Computed values

PBEsol run on CoInNi [P3m1], under biaxial strain of +1% in the (0001) plane finished: net moment = 0.38 μB/atom
PBE+U run on Mg8GdNi4 [I4/mmm] finished: net moment = 0.58 μB/atom
PBE run on Br3Cl3Cs2Os [Fmm2] finished: net moment = 0.22 μB/atom
PBEsol run on Y2Mn2O7 [Fd-3m], -0.75% biaxial strain in the (001) plane finished: net moment = 0.55 μB/atom; vs experiment: unstrained Y2Mn2O7 (Fd-3m): saturation moment per atom 0.4818 μB (powder, 5 K, magnetization versus field)